DFT results

Stillinger-Weber (force field) run on Cd5HgSe6 [Cm], +1.2% strain applied along the [100] axis finished: cell volume per atom = 27.9 Å³ per atom
PBEsol run on cubic Ag2O finished: cell volume per atom = 17.3 Å³ per atom; vs observed: volume = 17.98 Å³/atom (diffraction)
PBEsol run on CGeSiSn [Pmm2] finished: cell volume per atom = 17.8 Å³ per atom
PBE run on MnCoPd3Ni3 [P-4m2] finished: cell volume per atom = 13.1 Å³ per atom